According to rSCAN, ordered Hf0.4Zr0.6N [I4/mmm] (with the lattice vectors of Hf2Ti3N5) has a DOS near EF (about ±0.2 eV) of 0.267 states/eV per atom. At the optB88-vdW level, PtNiAl3 [P3m1] ((11-20)-plane biaxial strain: -1%) shows a theoretical electronic band gap of 0.00 eV. According to MACE-MPA-0 (machine-learned potential), ZnO [F-43m] (+3.6% [001]/[110] shear strain) (remark: without LO-TO splitting) has an ω_max(Γ) of 357 1/cm. In experiments on unstrained ZnO (P63mc), the highest zone-centre phonon is 551.7 cm⁻¹ (single crystal, 10 K, inelastic neutron scattering). According to PBE+D3(BJ), AlB5As6 [P-6m2] has a ΔHf of 0.67 eV per atom. According to PBEsol, ordered Sc0.5Al0.5N [P-6m2] has a ΔHf of -1.51 eV per atom. According to PET-OMat-S (machine-learned potential), AgAuCu3Al5 [Cm] ((100)-plane biaxial strain: -3%) has a ΔE vs. the undeformed cell of 15.48 meV atom⁻¹ and a ⟨σ∥⟩ (tension positive) of -5.239 GPa. According to CHGNet 0.3.0 (machine-learned potential), Ga2AlN3 [P3m1] has an atomic volume of 11.3 Å³ per atom. According to PBE, Sn2N2S [P63/mmc] has a lowest Γ-point phonon frequency excluding acoustic modes (imaginary reported as negative) of -71.76 1/cm. According to rev-vdW-DF2, Mn3GeO4 [Cm] (+2% strain along the [010] axis, no transverse cell relaxation) has a mean nearest-neighbor separation of 2.050 Å, a shortest Ge–neighbor distance in the first coordination shell of 1.885 Å and a maximum first-shell bond length around germanium of 1.885 Å. At the PBE level, ordered Mg0.25Cd0.25Zn0.5O [Pm] ((001)-plane biaxial strain: +0.8%) shows an atomic volume of 13.5 Å³ per atom. At the SevenNet-l3i5 (machine-learned potential) level, Li2MnN2 [P-3m1] (remark: without LO-TO splitting) shows an ω_max(Γ) of 633 1/cm. According to PBE+D3(BJ), Sn2ZnO3 [P4/nmm] (at 1 GPa) has an atomic volume of 16.7 Å³ per atom. At the PBE level, RbNaTiF6 [F-43m] (remark: without LO-TO splitting) shows an ω_max(Γ) of 578 1/cm. At the r²SCAN level, K2TiMoO6 [P4/mmm] (with the lattice vectors of K2ZrMoO6) shows a DOS near EF (about ±0.2 eV) of 0.095 states/eV per atom. According to PET-MAD-S 1.6 (machine-learned potential), HfSn2N4 [Pm] has an atomic volume of 16.3 Å³ per atom. At the PBEsol level, CdPbSTe [R3m] (remark: without LO-TO splitting) shows an ω_max(Γ) of 179 1/cm.